{"compound": "hexagonal SrPtCu₄", "space_group": "P6̄m2", "method": "LDA", "remark": "doubtful: it includes the strain energy of another functional's geometry", "formation enthalpy [eV/atom]": -0.22}
{"compound": "tetragonal MgY₃Ga₂", "space_group": "P4/mmm", "method": "HSE06", "calculated bandgap [eV]": 0.00}
{"compound": "tetragonal MnAl₂Te₄", "space_group": "I4̄2m", "method": "mTASK", "max. atomic spin moment ms [Bohr magnetons]": 4.592}
{"compound": "tetragonal Mg₃Zn₂Te₅", "space_group": "I4̄m2", "system": "uniaxially strained by +0.75% along [001]", "method": "r2SCAN", "remark": "without LO-TO splitting", "highest optical phonon frequency at Γ [1/cm]": 299}
{"compound": "Sr2LaCu", "space_group": "P4mm", "method": "HSE06", "remark": "doubtful", "mean Fermi speed [10⁵ m/s]": 2.227}
{"compound": "triclinic ZnScAlSSe₃", "space_group": "P1", "method": "r2SCAN", "frequency of the lowest Γ-point optical mode (negative values denote imaginary frequencies) [1/cm]": 68.67, "ε∞ (isotropic average)": 5.488, "polarization-averaged long-wavelength refractive index": 2.343}
{"compound": "MnP-type PtSi", "system": "-1.5% isotropic strain within the (100) plane", "method": "r2SCAN", "volume per atom [A^3/atom]": 14.9, "measured": "unstrained PtSi (Pnma): volume 14.95 Å³/atom (diffraction)"}
{"compound": "tetragonal AgCuAl₃", "space_group": "I4mm", "method": "mBEEF", "calculated bandgap [eV]": 0.00}